PET-OMat-S (machine-learned potential) predicts that TaPt$_{14}$Cu (P4/mmm) has an elastic constant C$_{44}$ of 94.25 GPa and a VRH Poisson's ratio of 0.368.
r2SCAN meta-GGA gives Ir2AuZn3 (C2/m) a length of lattice vector a of 4.219 Å, a unit-cell edge length b of 12.73 Å and a unit cell dimension c of 3.145 Å.
rMS-RPBEl predicts that an isolated sheet of BiSb$_5$Se$_6$Te$_3$ (Cm) (1 layer) (remark: doubtful: it includes the strain energy of another functional's geometry) has a ΔE$_f$ of -0.2 eV per atom.
HSE06 hybrid DFT gives Ba$_2$MgCd (P4/mmm) a ΔE$_f$ of -0.2 eV per atom.
RS-DDH predicts that a substitutional Cu impurity at the B site in AgBC$_{4}$N$_{4}$ (P-43m, cubic) (1 out of 4) has a calculated widest DOS gap near the Fermi level E$_F$ of 5.114 eV and a calculated E$_{LUMO}$ − E$_{HOMO}$ of 5.114 eV.
DFT-LDA predicts that a film, in (110) orientation, of Mg$_4$AgIn$_5$ (about 9 Å thick) (remark: doubtful) has a near-Fermi-level density of states (DOS, window half-width ≈ 0.2 eV) of 0.506 states/eV per atom.
DFT (PBEsol) gives the (10-11) surface of Y2Ni2Se (R-3m) (13.4 Å film) a total magnetic moment per atom of 0.0 μB per atom.
r2SCAN meta-GGA predicts that Y$_3$ScSi$_6$Ge$_6$ (Cm) has a near-Fermi-level density of states (DOS, window half-width ≈ 0.4 eV) of 0.328 states/eV per atom, a shear modulus (VRH average) of 62.41 GPa, a VRH Young's modulus of 150.9 GPa, an energy of mixing ΔE$_{mix}$ (reference states: Y$_2$Si$_3$Ge$_3$ and Sc$_2$Si$_3$Ge$_3$, both in space group C2/m) of 5.802 meV atom⁻¹, a VRH Poisson's ratio of 0.209 and a polycrystalline P-wave velocity of 5.870 km s⁻¹.
SevenNet-0 (machine-learned potential) gives Mg$_3$PdAu$_5$Zn$_3$ (Imm2) (remark: doubtful: it relaxed to a cell whose proportions differ from the given one's by over 8%) a mean atomic volume of 17 Å³ per atom.
r2SCAN+SOC gives the point defect Y$_{\mathrm{Ca}}$ in CaZr$_2$TeO$_8$ (Cmmm) (1 in 4) a ΔE$_{sub}$ of -0.9 eV.
HSE06 hybrid DFT predicts that the point defect Si$_{\mathrm{Mn}}$ in L12 MnPt$_3$ (Pm-3m) (1 in 8) (remark: doubtful: it includes the strain energy of another functional's geometry) has a ΔE$_{sub}$ of 0.6 eV.
DFT (PBEsol) predicts that TiPt$_6$Ga (P4/mmm) has a mean atomic volume of 15 Å³ per atom.
r2SCAN meta-GGA predicts that the (010) surface of Fe2P2O7 (P21/c) (9.8 Å film) has a surface energy γ of 0.6 J m-2.
r2SCAN meta-GGA gives La4GeP2 (Cmcm) a mean atomic volume of 30 Å³ per atom.
DFT (PBEsol) gives MgPd2As (Pnma) a lowest zone-center optical phonon frequency (negative if imaginary) of 56.54 cm-1.
GFN1-xTB (tight binding) gives the point defect Bi$_{\mathrm{Se}}$ (site 3 of 7) in Zr$_2$Pt$_2$SSe$_7$ (P3m1) (1 in 21) (remark: doubtful: it relaxed to a cell whose proportions differ from the given one's by over 8%) a near-Fermi-level density of states (DOS, window half-width ≈ 0.4 eV) of 1.016 states/eV per atom.
Measurements on BaCrO4 (Pnma) find a volume of 15.38 Å³/atom (diffraction). r2SCAN meta-GGA gives barium chromate (Pnma) a mean atomic volume of 15 Å³ per atom.
DFT (PBEsol) predicts that MgHfNiCu (F-43m) has an elastic constant C$_{44}$ of 66.63 GPa, a VRH Poisson's ratio of 0.316, a polycrystalline P-wave velocity of 4.677 km s⁻¹, a transverse sound velocity v$_t$ of the polycrystalline aggregate of 2.426 km s⁻¹ and a Debye temperature from elastic constants of 328.4 K.
r2SCAN meta-GGA predicts that Ir substituting for In (6-fold site) in Pt2In3 (P-3m1) (1 in 18) has a length of lattice vector a of 4.561 Å, a unit cell dimension c of 5.555 Å, a ⟨d⟩ from the doped site to its 6 NNs of 2.865 Å and a relative variation of the volume per atom of -0.851 %.
SCAN+rVV10 gives the point defect Sn$_{\mathrm{As}}$ in SrFe$_2$PAs (I4mm) (1 in 5) a near-Fermi-level density of states (DOS, window half-width ≈ 0.4 eV) of 0.625 states/eV per atom.
DFT (PBEsol) predicts that YLuF$_6$ (Fm-3m) has a shear modulus (VRH average) of 32.11 GPa, a VRH Young's modulus of 85.10 GPa, a maximum zone-centre vibrational frequency of the computational cell of 599.4 cm-1, an energy of mixing ΔE$_{mix}$ (reference states: LuF$_3$ and YF$_3$, both in space group Pm-3m) of -0.401 meV atom⁻¹ and a VRH Poisson's ratio of 0.325.
r2SCAN meta-GGA predicts that the point defect Pd$_{\mathrm{In}}$ in thortveitite-type indium disilicate (1 in 6) has a total magnetization of the cell of 1 Bohr magnetons and a largest local spin magnetic moment μ$_{spin}$ of 0.648 Bohr magnetons.
HSE06 hybrid DFT predicts that the (100) surface of BaCaCdPAs (Cmc21) (6.5 Å film) has a calculated min. direct gap of 1.002 eV.
r2SCAN+rVV10 gives the point defect N$_{\mathrm{i}}^{×}$ in Ce$_5$Fe$_2$B$_6$ (R-3m) (52-atom cell, from the pure elements) (remark: doubtful: it includes the strain energy of another functional's geometry) a formation energy of -2.2 eV.